GAM predicts that VIrGe (space group P-42m) has a formation enthalpy of 0.08 eV/atom.
MVS predicts that Sr4SeTe3 (space group Cmmm) (+2.4% uniaxial strain along [100]) (remark: doubtful) has an electron effective mass of 0.37 mₑ.
GGA-PBEsol gives Al1 Hf1 Ni1 Pd1 (space group P6_3mc) a spectral reflectance at 589 nm of 41.02 %, a real refractive index (589 nm) of 3.243, an extinction coefficient at 589 nm of 1.998, a real refractive index (193 nm) of 1.758 and an extinction coefficient at 193 nm of 2.022.
DD-r²SCANH gives Pb5 Sr1 Te6 (space group C2/m) a calculated E_gap of 1.61 eV.
HSE predicts that MoPd8 (space group I4/mmm) (-0.75% biaxial strain in the (001) plane) has a mean atomic volume of 14.7 Å³ per atom.
HSE06+D3(BJ) predicts that tin monoxide (space group Pmn2_1) (under biaxial strain of -0.5% in the (100) plane) (remark: doubtful) has a hole effective mass mh* harmonically averaged over directions of 0.684 mₑ.
HSE gives Al1 Mn5 Pb2 (space group I4/mmm) (remark: doubtful: it relaxed to a cell whose proportions differ from the given one's by over 8%) a calculated E_gap of 0.00 eV.
LC-ωPBE gives Cd2 Cl6 Sr1 (space group C2/m) a calculated lowest direct band-gap energy E_dir of 10.48 eV.
r²SCAN+D3(BJ) gives P1 Pb1 (space group R-3m) a ρ of 6.922 g/cc, a nearest-neighbor distance averaged over all atoms of 2.644 angstrom, a lattice constant a of 4.069 angstrom, a unit cell dimension c of 23.91 angstrom and an average distance from the Pb site to its 4 nearest neighbors of 2.758 angstrom.
HISS predicts that Co1 Si1 Zr1 (space group Pnma) has an electronic density of states near the Fermi level (within about 0.4 eV) of 0.432 states/eV per atom.
MACE-MPA-0 (machine-learned potential) gives Al4 Co2 Ir3 Rh1 (space group Amm2) a formation enthalpy of -0.55 eV/atom.
MS-PBEl gives C16H28AgN2O2 (space group C2/c) (remark: doubtful: it includes the strain energy of another functional's geometry) a formation enthalpy of -0.15 eV/atom.
MACE-MPA-0 (machine-learned potential) gives Hf1 Ta3 V4 (space group Cmmm) a formation enthalpy of 0.07 eV/atom.
HSE predicts that Co1 Ta1 (space group R-3m) has an electronic density of states near the Fermi level (within about 0.2 eV) of 0.585 states/eV per atom, a spin polarization near the Fermi level of -5.78 % and a maximum site-projected spin moment of 2.211 μB.
PBEsol+DMFT gives S1 Se3 V2 (space group Pmn2_1) (under biaxial strain of +1.5% in the (001) plane) a largest long-lived d-shell local moment in the paramagnetic state of 0.760 μB, a maximum short-time (τ = 0) d-shell moment of 1.942 μB and a mass enhancement factor of 1.708.
DFT-LDA gives C4 Ge1 Si3 (space group Amm2) (at 6 gigapascals) a mean atomic volume of 10.7 Å³ per atom.
In the lab, MgCu2SiS4 (Pmn21) shows a = 7.563, b = 6.448, c = 6.179 Å (293 K, diffraction, on the paper's own axes). In the lab, unstrained MgCu2SiS4 (orthorhombic, Pmn21) shows a density of 3.392 g/cm³ (from X-ray cell). HSE predicts that wurtz-stannite MgCu2SiS4 (under biaxial strain of +0.5% in the (001) plane) has a lattice constant a of 7.599 angstrom, a cell parameter along the b axis of 6.496 angstrom, a unit cell dimension c of 6.174 angstrom, a ρ of 3.353 g/cc, a nearest-neighbor distance averaged over all atoms of 2.219 angstrom and a d_min(Mg–first shell) of 2.436 angstrom.
LAK gives C4 Hf1 P1 Zr4 (space group I4/mmm) an electronic density of states near the Fermi level (within about 0.2 eV) of 0.172 states/eV per atom.
PBEsol+D3 gives TlGaSeTe (space group P-6m2) (remark: doubtful: it includes the strain energy of another functional's geometry) a formation enthalpy of -0.22 eV/atom.
GGA-PBEsol predicts that P1 Sn1 Te3 (space group P-1) has an electronic density of states near the Fermi level (within about 0.4 eV) of 0.345 states/eV per atom and a configurational energy (P21/m ordering taken as zero) of 21.93 meV atom⁻¹.
N12 predicts that Pt2 Si2 Ti1 Zr1 (space group P-4m2) has a θD^el of 353.5 K.
MACE-MPA-0 (machine-learned potential) gives MgBeZn2S4 (space group I-42m) a Hill shear modulus of 32.33 GPa, a polycrystalline Young's modulus (Hill) of 84.29 GPa, an elastic modulus C11 of 101.9 GPa, an elastic modulus C12 of 59.47 GPa, an elastic modulus C13 of 58.42 GPa and an elastic modulus C33 of 88.84 GPa.
WC predicts that Ti6CrSb2 (space group Amm2) (+2% uniaxial strain along [001]) has an electronic density of states near the Fermi level (within about 0.2 eV) of 1.073 states/eV per atom.
PET-OMAD-S (machine-learned potential) gives V3Pb (space group Cmcm) an incompressibility of 124 GPa.
r²SCAN gives K2CdGeO4 (space group I-4) (remark: without LO-TO splitting) a top zone-centre optical mode of 745 cm-1.
HSE predicts that BaPbAl4S8 (space group P422) (+3% biaxial strain in the (100) plane) has a calculated lowest direct band-gap energy E_dir of 4.057 eV, an E(ε) − E(0) of 11.37 meV atom⁻¹ and an average of the two in-plane principal stresses (tension taken as positive) of 2.420 GPa.
GGA-PBEsol predicts that Ba1 Se4 Sr1 Ti1 (space group P2_1/m) has an electron effective mass of 1.02 mₑ.
GFN1-xTB (tight binding) gives Mo4 S1 Se6 Te1 (space group Cm) (remark: doubtful: it relaxed to a cell whose proportions differ from the given one's by over 8%) an electron effective mass of 0.95 mₑ.
HSE06+D3 gives Cd1 O4 Sn3 (space group I4mm) (at 6 gigapascals) a lattice constant a of 5.266 angstrom, a unit cell dimension c of 8.704 angstrom, a ρ of 7.328 g/cc, a nearest-neighbor distance averaged over all atoms of 2.155 angstrom, a d_min(Cd–first shell) of 2.254 angstrom and a d_max from Cd to its first coordination shell of 2.254 angstrom.
r²SCAN+D3(BJ) predicts that Cl1 P1 Ta1 (space group Cm) (under biaxial strain of +1% in the (001) plane) has a mean atomic volume of 19.1 Å³ per atom.
MS2 gives N8 Si3 Sn3 (space group C2) (uniaxial strain ε = +0.5% along [001]) a calculated E_gap of 1.63 eV.
PET-MAD-S 1.6 (machine-learned potential) predicts that Al1 Ir6 Zr1 (space group P4/mmm) (uniaxial strain ε = -2% along [001]) has a mean atomic volume of 14.7 Å³ per atom.